sillenite-type Bi12TiO20: theory against experiment

Volume
- calculated, r2SCAN0: 15.91 Å³/atom
- calculated, PBE0: 16.25 Å³/atom
- calculated, r2SCAN+D4: 15.91 Å³/atom
- calculated, vdW-DF-cx: 15.77 Å³/atom
- calculated, HSE06+D3: 15.42 Å³/atom
- calculated, HSE: 16.26 Å³/atom
- calculated, GGA-PBEsol: 15.8 Å³/atom
- calculated, GGA-PBE: 16.82 Å³/atom
- calculated, HSEsol: 15.61 Å³/atom
- calculated, BLYP: 17.89 Å³/atom
- calculated, r2SCAN+D3: 15.84 Å³/atom
- calculated, optB86b-vdW: 16.03 Å³/atom
- calculated, DFT-LDA: 15.21 Å³/atom
- calculated, r²SCAN: 16.16 Å³/atom
- experiment: 16.09 Å³/atom (293 K, diffraction)

C12
- calculated, GGA-PBEsol: 28 GPa
- calculated, MS2: 28.3 GPa
- calculated, PBE+D3: 27 GPa
- calculated, PBE0: 25.4 GPa
- calculated, r2SCANh: 28.9 GPa
- calculated, r2SCAN+D3: 30.5 GPa
- calculated, vdW-DF2: 22.7 GPa
- calculated, revTPSS: 26.3 GPa
- calculated, GGA-PBE: 22.6 GPa
- calculated, vdW-DF-cx: 29.3 GPa
- calculated, rVV10: 28.8 GPa
- calculated, DFT-LDA: 32.9 GPa
- calculated, HSE: 24.9 GPa
- calculated, r²SCAN: 28.5 GPa
- experiment: 28 GPa (295 K)
- experiment: 26 GPa (295 K, piezoelectric resonance)